First-principles data

When the tetragonal Cr2ThGe2(101) surface (space group No. 139) (outermost layer Ge, subsurface Cr) is calculated with DFT (r2SCAN), the sphere-integrated magnetic moment of the topmost chromium atoms is 3.33 Bohr magnetons.
We ran r2SCAN with HSE06 band edges on N replacing O (N_O) in trigonal SnBiSbO6 (space group No. 149) and found that its zero-phonon line (ZPL) for electron capture at q = 0 is 2.25 eV, its E_rel (e⁻ capture at q = 0) is 1.06 eV, its average phonon energy for electron capture in charge state 0 is 45 meV, its lower bound on the electron–phonon coupling strength (Huang–Rhys S) for electron capture at defect charge 0 is 23.7, its classical CC-diagram barrier to nonradiative electron trapping by a defect of charge 0 is 0.33 eV and its peak photon energy emitted if electron capture by the 0 charge state is radiative is 1.19 eV.
When monoclinic Mn2Y2Si2C (space group No. 12) is calculated with DFT (r2SCAN), the formation energy per atom is -0.65 eV atom⁻¹.
We ran hybrid DFT (HSE06) on Ag_i diffusion in 3C-SiC (q = +1) and found that its Em (3D) is 1.12 eV.
We ran DD-RSH-CAM on antisite Ga on the Sr sublattice (Ga_Sr) in monoclinic Ga2Sr3P4 (space group No. 15) (Wyckoff position 8f (0.12, 0.37, 0.54)) and found that its transition level ε(1+/1-) measured from the VBM is 0.63 eV and its transition level ε(1+/1-) measured down from the CBM is 1.31 eV.
We ran DFT (r2SCAN) on corundum-type In2O3 (space group R-3c) and found that its calculated minimum direct energy gap is 1.84 eV. As measured, In2O3 (cubic bixbyite, Ia-3) has a band gap of 2.7 eV (single crystal, photoemission).
When the tetragonal Au2V3(001) surface (space group No. 139) (outermost layer Au, subsurface V) is calculated with DFT (r2SCAN), the sphere-integrated magnetic moment of the topmost vanadium atoms is 1.75 Bohr magnetons.
When Cr replacing C (Cr_C) in orthorhombic Si2CN4 (space group No. 41) is calculated with r2SCAN with HSE06 band edges, the no. of unpaired e⁻ (charge +2) is 0.00, the no. of unpaired e⁻ (charge +1) is 1, the no. of unpaired e⁻ (charge 0) is 2, the no. of unpaired e⁻ (charge -2) is 2 and the no. of unpaired e⁻ (charge -3) is 1.
When tetragonal CdMgGe2As4 (space group No. 82) is calculated with r2SCAN+rVV10, the distance to the convex hull is 6 meV per atom, the energy of cohesion is 3.18 eV atom⁻¹ and the density is 4.90 g/cm^3.
We ran r2SCAN with HSE06 band edges on a S vacancy (V_S) in monoclinic Ga2S3 (4a position (0.2, 0.09, 0.63), optimal growth conditions for forming this defect) and found that its formation energy E_f of the defect with charge +2 for a Fermi level at the top of the valence band is -0.32 eV, its formation energy E_f of the defect with charge +1 for a Fermi level at the top of the valence band is 0.68 eV, its formation energy E_f of the defect with charge 0 for a Fermi level at the top of the valence band is 0.72 eV, its formation energy E_f of the defect with charge -1 for a Fermi level at the top of the valence band is 3.15 eV and its formation energy E_f of the defect with charge -2 for a Fermi level at the top of the valence band is 5.63 eV.
We ran r2SCAN on a learned potential's paths on N diffusion via vacancies in cubic TiAl3N4 (space group No. 221) (path: the easiest) and found that its migration barrier Em is 4.38 eV.
When a substitutionally disordered alloy of Mn2.5Zr2.5Si3 (space group No. 193) is calculated with DFT (r2SCAN), the mixing enthalpy is 124.4 meV per atom, the mixing enthalpy interaction parameter is 0.796 eV per shared site, the net spin magnetic moment per atom is 1.00 Bohr magnetons per atom, the density is 5.62 g/cm^3 and the excess volume relative to Vegard's law is 5.6 %.